We ran DFT-PBEsol on LuMg<sub>2</sub> Laves phase and found that its mean atomic volume is 24 Å³/atom.

We ran PET-MAD-S 1.6 (machine-learned potential) on Cu<sub>2</sub>GeSe<sub>3</sub>TeZn (No. 8) and found that its mean atomic volume is 23 Å³/atom.

We ran MACE-MPA-0 (machine-learned potential) on Fe<sub>3</sub>PtZr<sub>8</sub> (No. 21) and found that its mean atomic volume is 19 Å³/atom.

We ran PET-OMat-S (machine-learned potential) on Al<sub>3</sub>In<sub>2</sub>N<sub>5</sub> (No. 5) and found that its mean atomic volume is 13 Å³/atom.

When Ni<sub>2</sub>PdSi<sub>4</sub> (No. 166) is calculated with DFT-PBEsol, the mean atomic volume is 13 Å³/atom.

We ran DFT-r2SCAN on LiN<sub>12</sub>Na<sub>3</sub> (No. 12) and found that its mean atomic volume is 13 Å³/atom.

When PdRhSc<sub>2</sub> (No. 71) is calculated with BEEF-vdW, the mean atomic volume is 18 Å³/atom.

We ran DFT-r2SCAN on C<sub>6</sub>Ga<sub>4</sub>In<sub>3</sub>Tl (No. 6) and found that its mean atomic volume is 15 Å³/atom.

We ran MACE-MPA-0 (machine-learned potential) on Mg3WRh4 (I4/mmm) and found that its mean atomic volume is 15 Å³/atom.

When RaO (radium oxide) (No. 194) is calculated with DFT-r2SCAN, the mean atomic volume is 23 Å³/atom.

When Sr3Ta2O8 (R-3m) is calculated with DFT-PBEsol, the mean atomic volume is 16 Å³/atom.

We ran rigid-ion Morse (force field) on ilmenite-type cobalt titanate and found that its mean atomic volume is 11 Å³/atom. Experimentally, it has a volume of 10.27 Å³/atom (diffraction).